Simulation summary

Calculations on HfRh2In (Fm-3m) with DFT-PBEsol (remark: without LO-TO splitting) yield a top zone-centre optical mode of 182 cm^-1.

Calculations on TiNb2C3 (P-3m1) with DFT-r2SCAN (remark: without LO-TO splitting) yield a top zone-centre optical mode of 643 cm^-1.

Calculations on beta-Sn (ε_biax = +4.5% in the (001) plane, all other strains zero) with SevenNet-0 (machine-learned potential) (remark: without LO-TO splitting) yield a top zone-centre optical mode of 51 cm^-1. When unstrained Sn (beta-Sn, body-centred tetragonal, I41/amd) is measured, the highest zone-centre phonon is 125.1 cm⁻¹ (300 K, Raman scattering).

Calculations on hcp Y (P63/mmc) with DFT-r2SCAN (remark: without LO-TO splitting) yield a top zone-centre optical mode of 160 cm^-1.

With DFT (LDA), we obtain for TiSiC2 (P-4m2) (remark: without LO-TO splitting) a top zone-centre optical mode of 774 cm^-1.

With DFT-PBEsol, we obtain for Sc2InN3 (I4/mmm) (-0.75% biaxial strain in the (001) plane) (remark: without LO-TO splitting) a top zone-centre optical mode of 567 cm^-1.

Calculations on half-Heusler TiCoSb (F-43m) (at a pressure of 8 GPa) with PET-OMAD-S (machine-learned potential) (remark: without LO-TO splitting) yield a top zone-centre optical mode of 278 cm^-1. Experimentally, TiCoSb (half-Heusler, F-43m) at ambient pressure has a highest zone-centre phonon of 264 cm⁻¹ (300 K, Raman spectroscopy).

With DFT-PBEsol, we obtain for BeZnSe2 (R3m) (remark: without LO-TO splitting) a top zone-centre optical mode of 514 cm^-1.

With DFT-PBEsol, we obtain for Ga2Se3 (R-3c) (remark: without LO-TO splitting) a top zone-centre optical mode of 222 cm^-1.

With DFT-PBEsol, we obtain for Ruddlesden-Popper Ba2SnO4 (I4/mmm) (at 4.5 GPa) (remark: without LO-TO splitting) a top zone-centre optical mode of 658 cm^-1.

Calculations on 2H-SiC (uniaxially strained by -2.4% along [0001]) with DFT-PBEsol (remark: without LO-TO splitting) yield a top zone-centre optical mode of 863 cm^-1. As measured, unstrained SiC (3-layer polytype, F-43m) has a highest zone-centre phonon of 795 cm⁻¹ (Raman).

With DFT-PBEsol, we obtain for cubic TiH2 (remark: without LO-TO splitting) a top zone-centre optical mode of 1313 cm^-1.

Calculations on antifluorite Li2O with rigid-ion Morse (force field) (remark: without LO-TO splitting) yield a top zone-centre optical mode of 561 cm^-1. In experiments on it, the highest zone-centre phonon is 520 cm⁻¹ (antifluorite, powder, Raman spectroscopy).

With DFT-PBEsol, we obtain for TlBiS2 (R-3m) (at a pressure of 2 GPa) (remark: without LO-TO splitting) a top zone-centre optical mode of 243 cm^-1.

With SevenNet-l3i5 (machine-learned potential), we obtain for WGeSi (I4mm) (remark: without LO-TO splitting) a top zone-centre optical mode of 411 cm^-1.

Calculations on TiNbAl2 (I-4m2) with SevenNet-0 (machine-learned potential) (remark: without LO-TO splitting) yield a top zone-centre optical mode of 316 cm^-1.

Calculations on TaWAl4 (P4/mmm) with DFT-PBEsol (remark: without LO-TO splitting) yield a top zone-centre optical mode of 343 cm^-1.

Calculations on AlB2-type MgB2 (P6/mmm) with PET-OMAD-S (machine-learned potential) (remark: without LO-TO splitting) yield a top zone-centre optical mode of 748 cm^-1.

Calculations on Hf2TiC2N (P-3m1) with DFT-PBEsol (remark: without LO-TO splitting) yield a top zone-centre optical mode of 671 cm^-1.

With DFT-PBEsol, we obtain for TaP (P-6m2) (remark: without LO-TO splitting) a top zone-centre optical mode of 367 cm^-1. In the lab, TaP (I41md) shows a highest zone-centre phonon of 411 cm⁻¹ (single crystal, Raman at room temperature).

Calculations on B3P2Sb (Imm2) with DFT-PBEsol (remark: without LO-TO splitting) yield a top zone-centre optical mode of 791 cm^-1.

Calculations on InGaBP3 (Imm2) with PET-OMat-S (machine-learned potential) (remark: without LO-TO splitting) yield a top zone-centre optical mode of 615 cm^-1.

Calculations on Sr2NCl (R-3m) with DFT (LDA) (remark: without LO-TO splitting) yield a top zone-centre optical mode of 402 cm^-1.

With GFN1-xTB (tight binding), we obtain for Ti (P6/mmm) (at a pressure of 4 GPa) (remark: without LO-TO splitting) a top zone-centre optical mode of 294 cm^-1.

Calculations on ordered AlAs0.5Sb0.5 (P-4m2) (ε_biax = +2% in the (001) plane, all other strains zero) with DFT-PBEsol (remark: without LO-TO splitting) yield a top zone-centre optical mode of 340 cm^-1.

Calculations on NaS4I (I41/amd) with DFT-PBEsol (remark: without LO-TO splitting) yield a top zone-centre optical mode of 631 cm^-1.

Calculations on IrCu (P4/mmm) with DFT-PBEsol (remark: without LO-TO splitting) yield a top zone-centre optical mode of 257 cm^-1.

With DFT (LDA), we obtain for RuCuAl (F-43m) (remark: without LO-TO splitting) a top zone-centre optical mode of 294 cm^-1.

Calculations on Ru2IrNi (P-6m2) with DFT-PBEsol (remark: without LO-TO splitting) yield a top zone-centre optical mode of 264 cm^-1.

Calculations on WIr2Cu (P4/mmm) with DFT-PBEsol (remark: without LO-TO splitting) yield a top zone-centre optical mode of 236 cm^-1.

With PET-OMat-S (machine-learned potential), we obtain for ScInAlN3 (P3m1) (uniaxially strained by +3% along [0001]) (remark: without LO-TO splitting) a top zone-centre optical mode of 626 cm^-1.

Calculations on cubic perovskite CsCaF3 (Pm-3m) with DFT-PBEsol (remark: without LO-TO splitting) yield a top zone-centre optical mode of 368 cm^-1.